First-principles data

PBE+D3(BJ) predicts that a S$_{P}$ center in TiPI (No. 156) (sublattice concentration 1/9) has a cell length a of 3.651 Å, a c-axis length of 5.973 Å, a doped-site bond distance d$_{avg}$, averaged over the 3 nearest neighbours of 2.424 Å and a ΔV/V (per-atom volumes) of 0.369 %.

GGA-PBE predicts that the (11$\bar{2}$0) surface plane of PbSbAsO$_6$ (No. 149) (7.8-Å-thick slab) has a mean NN distance of 1.916 Å, a vertical distance between the film's topmost and bottommost nuclei of 7.659 Å and a minimum interatomic distance of 1.715 Å.

LDA gives a Bi$_{S}$ center in ordered HfS$_{0.5}$Se$_{1.5}$ (No. 164) (sublattice concentration 1/6) (remark: doubtful: it includes the strain energy of another functional's geometry) a ΔE$_{sub}$ of 3.26 eV.

GGA-PBEsol predicts that AlCu (No. 187) has an E$_{form}$ of -0.13 eV per atom. Measurements on AlCu (η2, C2/m) find a formation enthalpy of -39.9 kJ/mol.

AM05 gives a Cd$_{Mg}$ center in half-Heusler MgCuSn (sublattice concentration 1/8) (remark: doubtful: it includes the strain energy of another functional's geometry) a ΔE$_{sub}$ of 0.51 eV.

MACE-MPA-0 (machine-learned potential) gives Pt$_3$Ni$_5$Ge$_2$Si$_2$ (No. 156) a compression modulus of 141 GPa.

r²SCAN predicts that a N$_{O}$ center (site 6 of 6) in TaNbO$_5$ (No. 10) (x_N = 10%) (remark: doubtful) has a computed largest E$_g$ near the Fermi energy of 0.648 eV.

GGA-PBE predicts that N substituting for S (3-fold site) in Sr2MgB2S6 (C2/m) (1 in 18) has a total magnetic moment per cell of 1 μ_B and a highest spin magnetic moment among all atomic sites of 0.793 μ_B.

LDA gives a neutral V$_{Bi}$ center (site 1 of 2) in GeBi$_4$Te$_7$ (No. 164) (36-atom supercell) (remark: doubtful) a total magnetic moment per cell of 0.001 μ_B and a highest spin magnetic moment among all atomic sites of 0.000 μ_B.

GGA-PBEsol gives rutile MnF2 (P42/mnm) a highest spin magnetic moment among all atomic sites of 4.416 μ_B. Measurements on it find an ordered moment of 5 μB (rutile, for Mn).

GGA-PBEsol gives the (110) surface plane of stannic sulfide (No. 122) (10.2-Å-thick slab) a mean NN distance of 2.354 Å, a vertical distance between the film's topmost and bottommost nuclei of 9.586 Å and a minimum interatomic distance of 2.212 Å.

PBE0 predicts that a neutral Zr$_{i}$ center in tetragonal zirconium(IV) oxide (24-atom supercell) has a computed largest E$_g$ near the Fermi energy of 2.775 eV and a computed energy of the lowest unoccupied state relative to the highest occupied state of 2.567 eV. In experiments on undoped ZrO2 (tetragonal, P42/nmc), the band gap is 5.8 eV.

LDA gives a 2D slab of Si$_3$H (No. 164) (thickness of 2 layers) an energy of cleavage of 0.19 J m-2.

PET-OMat-S (machine-learned potential) predicts that FePt2Ni3 (P4/mmm) has an E$_{form}$ of -0.08 eV per atom.

GGA-PBE predicts that FeSi-type manganese silicide has a volume per atom of 11.5 Å3/atom. Experimentally, MnSi (P213) has a volume of 11.84 Å³/atom (diffraction).

GGA-PBEsol gives the (010) surface plane of KY$_2$AgO$_4$ (No. 12) (8.6-Å-thick slab) a mean NN distance of 2.175 Å, a vertical distance between the film's topmost and bottommost nuclei of 7.246 Å and a minimum interatomic distance of 2.017 Å.

LDA gives the (010) surface of Zn4S3Se (Cm) (7.8 Å film) (remark: doubtful: it includes the strain energy of another functional's geometry) a surface energy σ of 0.65 J m-2.

PBE0 gives Na$_2$PdC$_2$ (No. 164) a computed largest E$_g$ near the Fermi energy of 2.173 eV and a computed energy of the lowest unoccupied state relative to the highest occupied state of 2.173 eV. Experimentally, it has a smallest direct gap of 2.09 eV (powder, diffuse reflectance).

GGA-PBE predicts that beta-tritin tetranitride has a cell length a of 8.941 Å and a c-axis length of 3.472 Å.

PET-MAD-S 1.6 (machine-learned potential) gives ordered In$_{0.5}$Al$_{0.5}$As$_{0.75}$Sb$_{0.25}$ (No. 6) a G$_H$ of 29.08 GPa, a Young's modulus E in the Hill approximation of 74.71 GPa, a highest phonon frequency at q = 0 for the cell used in the calculation of 339.2 cm^-1, a Poisson's ratio from the Hill-averaged bulk and shear moduli of 0.285, a calculated Vickers hardness (empirical relation) of 4.390 GPa and a polycrystalline longitudinal sound velocity of 4.465 km s⁻¹.

r²SCAN gives a Pd$_{Cu}$ center in BaCu$_2$As$_2$ (No. 139) (sublattice concentration 1/10) a ΔE$_{sub}$ of -0.49 eV.

LDA predicts that the (110) surface plane of Heusler Ni$_2$MnIn (4.3-Å-thick slab) has a net magnetization of 1.05 Bohr magnetons per atom.

r2SCAN+D3(BJ)-ATM predicts that a F$_{O}$ center (next to 2 Hf) in Ba$_3$HfTi$_2$O$_9$ (No. 35) (sublattice concentration 1/18) (remark: doubtful: it includes the strain energy of another functional's geometry) has a ΔE$_{sub}$ of 0.45 eV.

GGA-PBEsol gives a neutral Fe vacancy in FePtNi2 (Cmmm) (32-atom cell) a mean outward relaxation of the nearest neighbours around the defect of -0.007 Å and a maximum change in position of a host atom of 0.049 Å.

SCAN gives BaSrC4N4S4 (C2) a computed E$_g$ of 4.14 eV.

r²SCAN gives the (110) surface plane of Fe$_3$CoB$_2$ (No. 42) (5.3-Å-thick slab) a net magnetization of 1.37 Bohr magnetons per atom.

LDA predicts that a (110)-cut slab of magnesium monoxide (thickness ≈ 7 Å, Zn substituted for the outermost Mg) has a CBM depth below vacuum of 4.72 eV.

SevenNet-l3i5 (machine-learned potential) predicts that the (010) surface plane of ordered Hf$_{0.5}$Ti$_{0.5}$O$_2$ (No. 7) (5.3-Å-thick slab) (remark: doubtful) has a surface energy σ of 0.58 J m-2.

LDA predicts that a 2D slab of HfSSe (No. 12) (1L nanosheet) has an E$_{vac}$ − E$_{VBM}$ of 5.98 eV.

LDA predicts that a 2D slab of 1T-hafnium(IV) selenide (thickness of 3 layers) has a CBM depth below vacuum of 5.36 eV.

GGA-PBEsol gives a (010) film of TiRuO4 (about 13 Å thick ({110} on the underlying tetragonal axes), with Se for the outermost O) a vacuum work function of 5.02 eV.

r²SCAN predicts that NbV3Se8 (C2/m) has a density of states within about 0.4 eV of the Fermi energy of 0.426 states/eV per atom, a spin polarization near E$_F$ of 64.84 % and a highest spin magnetic moment among all atomic sites of 1.698 μ_B.